First-principles data

## Cs2RbAsF6 (Fm-3m), -0.8% uniaxial strain along [110]
DFT-HSE06 results
theoretical band gap: 5.74 eV

## Li₂CsAs (Pmmn, orthorhombic), lattice fixed to that of CsLi₂Sb
DFT (LDA) results
theoretical smallest direct gap: 0.497 eV

## NbPO₅ (P4/nmm, tetragonal)
DFT-r2SCAN results
lattice constant a: 6.436 Å
lattice constant c: 4.104 Å
density: 3.984 g/cm³
mean distance to the nearest neighbour: 1.594 Å
mean distance from Nb to its 5 nearest neighbours: 1.941 Å

## In2AlNP2 (I-4m2)
SCAN+rVV10 results
formation energy: -0.29 eV/atom

## In₂Au₄AsBi (Fmmm, orthorhombic), lattice fixed to that of In₂Au₄SbBi
DFT-r2SCAN results
remark: without LO-TO splitting
highest zone-center phonon frequency: 121 cm-1

## NaKTeBr₂Cl₄ (C2, monoclinic)
rMS-RPBEl results
formation energy: -1.11 eV/atom

## Mo₂Nb (Cmcm, orthorhombic), under 4 GPa pressure
DFT-r2SCAN results
longest distance from Nb to its first shell of neighbours: 2.795 Å
change in volume: -1.605 %

## PtSi (Cmcm, orthorhombic)
LAK results
remark: doubtful: it includes the strain energy of another functional's geometry
formation energy: -0.58 eV/atom
lab value: PtSi (Pnma): formation enthalpy -120 kJ/mol (298.15 K)

## SrBiPO6 (P312), on the lattice of BaBiPO6
DFT-r2SCAN results
lowest optical phonon at the zone centre (negative if imaginary): 88.60 cm⁻¹
mean electronic relative permittivity: 3.874
long-wavelength refractive index (mean over directions): 1.968

## InGa2PSb2 (I-4m2)
optB88-vdW results
theoretical band gap: 0.00 eV

## PdPtTe₃S (Cm, monoclinic)
SCAN+rVV10 results
density of states within about 0.4 eV of the Fermi level: 0.421 states/eV per atom

## TiSr₂O₃F₂ (P4/nmm, tetragonal)
HISS results
theoretical smallest direct gap: 5.562 eV